Na2InBiI6 in R3, -1% biaxial strain in the (0001) plane; HSE06 hybrid DFT; average volume per atom 42.3 Å³ per atom
monoclinic Pd8AgAu in P2/m, no. 10; HSE06 hybrid DFT (remark: doubtful: it includes the strain energy of another functional's geometry); formation enthalpy -0.03 eV per atom
trigonal Sc3TeS2 in P-3m1, no. 164, at 3 gigapascals; r2SCAN+D3(BJ); average volume per atom 21.3 Å³ per atom
hexagonal LaSH in P-6m2, no. 187, at 3 gigapascals; DFT-LDA; CBM effective mass 0.35 m_0
triclinic InGa3Al2As2Sb4 in P1, no. 1; HSE06 hybrid DFT; lattice parameter a 7.417 angstrom; b lattice parameter 7.421 angstrom; length of lattice vector c 7.428 angstrom; volumetric mass density 5.039 g/cm^3; average nearest-neighbor distance ⟨dNN⟩ 2.546 angstrom; minimum first-shell coordination distance d_min of Ga 2.457 angstrom
orthorhombic Al4GaNP4 in Imm2, no. 44, +1% uniaxial strain parallel to [001]; r2SCAN meta-GGA; lattice parameter a 3.726 angstrom; b lattice parameter 18.70 angstrom; length of lattice vector c 5.248 angstrom; volumetric mass density 2.866 g/cm^3; average nearest-neighbor distance ⟨dNN⟩ 2.189 angstrom; minimum first-shell coordination distance d_min of Ga 2.176 angstrom
zircon-type lutetium vanadate, ε_biax = -3% in the (001) plane; r2SCAN meta-GGA; E(ε) − E(0) 23.36 meV/atom; mean in-plane stress σ∥ (positive = tensile) -9.713 GPa
trigonal Mn2FePdNi2 in P3m1, no. 156; SOGGA; formation enthalpy 0.11 eV per atom
α-germanium(II) sulfide; rev-vdW-DF2; average volume per atom 20.9 Å³ per atom [observed: volume 20.48 Å³/atom (diffraction)]
Ga5AlAs4Sb2 in P3m1, -2.4% biaxial strain in the (0001) plane; r2SCAN meta-GGA; E(ε) − E(0) 14.72 meV/atom; mean in-plane stress σ∥ (positive = tensile) -4.084 GPa
orthorhombic Fe3GaN in Cmcm, no. 63; PET-OMat-S (machine-learned potential); average volume per atom 10.7 Å³ per atom
hexagonal La2PdNiSn2 in P-6m2, no. 187; HSE06 hybrid DFT; formation enthalpy -0.82 eV per atom
trigonal BaTiTe3 in P3m1, no. 156; GGA-PBEsol; formation enthalpy -0.85 eV per atom
orthorhombic CaLaNi2Si4 in Amm2, no. 38; HSE06 hybrid DFT; formation enthalpy -0.71 eV per atom
tetragonal TaRu, ε_biax = +0.5% in the (100) plane; TM; electronic DOS in a window of about ±0.2 eV centered on the Fermi energy 0.987 states/eV per atom; average Fermi velocity 4.843 10⁵ m/s; E(ε) − E(0) 0.943 meV/atom; mean in-plane stress σ∥ (positive = tensile) 2.032 GPa
Re7Fe in Fm-3m; r2SCAN meta-GGA (remark: doubtful); longitudinal wave velocity of the polycrystalline aggregate 5.356 km/s; polycrystalline transverse sound velocity 2.889 km/s; elastic-constant Debye temperature TD 395.3 K
monoclinic Sb2SSe2 in Cc, no. 9; GGA-PBEsol; average volume per atom 28.8 Å³ per atom
orthorhombic Zn6Te5O in I222, no. 23; MACE-MPA-0 (machine-learned potential); formation enthalpy -0.43 eV per atom
rhombohedral MnRuCoGa in R3m, no. 160; GGA-PBEsol (remark: doubtful); average volume per atom 12.2 Å³ per atom
TlCu3Se2 in C2/m; r2SCAN meta-GGA; computed minimum direct band gap 0.408 eV
orthorhombic RbHg2ScTe4 in I222, no. 23; HSE06 hybrid DFT; computed bandgap energy 2.06 eV
tetragonal Ca2IrNi3P4 in P-4m2, no. 115; r2SCAN meta-GGA; electronic DOS in a window of about ±0.2 eV centered on the Fermi energy 0.550 states/eV per atom
tetragonal Ta7Ni in I4/mmm, no. 139; MACE-MPA-0 (machine-learned potential); G_Hill 52.57 GPa; E_VRH 145.4 GPa; elastic stiffness constant C11 290.8 GPa; elastic stiffness constant C12 156.5 GPa; elastic stiffness constant C13 177.7 GPa; elastic stiffness constant C33 263.5 GPa
orthorhombic Cd2CuHgTe4 in Pmm2, no. 25; N12; electronic DOS in a window of about ±0.4 eV centered on the Fermi energy 0.474 states/eV per atom
triclinic Y4Bi2Se9 in P-1, no. 2, in the Bi2Sb4Se9 lattice; GW (G₀W₀@r2SCAN); computed bandgap energy 2.42 eV
orthorhombic HfO3 in Cmcm, no. 63; r2SCAN+D3(BJ); strong-absorption edge at α = 10 × 10⁴ cm⁻¹ 6.356 eV; R at 589 nm 11.36 %; refractive index at 589 nm 2.017; imaginary part of the refractive index at 589 nm 0.000; refractive index at 193 nm 2.657; imaginary part of the refractive index at 193 nm 0.181
tetragonal BeCP2 in I-42d, no. 122; r2SCAN meta-GGA; average volume per atom 19.3 Å³ per atom
trigonal SrMnWO6 in P312, no. 149; DSH; computed bandgap energy 4.47 eV
monoclinic In3PAsSb in Pm, no. 6, -1.2% uniaxial strain parallel to [100]; GGA-PBEsol (remark: doubtful); imaginary part of the refractive index at 589 nm 1.505
tetragonal TiNi2Ga in P4/mmm, no. 123, ε_biax = +1.6% in the (001) plane; GGA-PBEsol; average volume per atom 12.8 Å³ per atom [observed: unstrained TiNi2Ga (Fm-3m): volume 12.71 Å³/atom (diffraction)]
C10H2Br2O2S2 in C2/c; HSE06+D3; computed bandgap energy 1.78 eV
tetragonal ordered GaAs0.25Sb0.75 in I-42m, no. 121; HSE06 hybrid DFT; computed minimum direct band gap 0.778 eV [observed: GaAs0.25Sb0.75 (alloy, F-43m): band gap 0.68 eV (polycrystal, 300 K, optical)]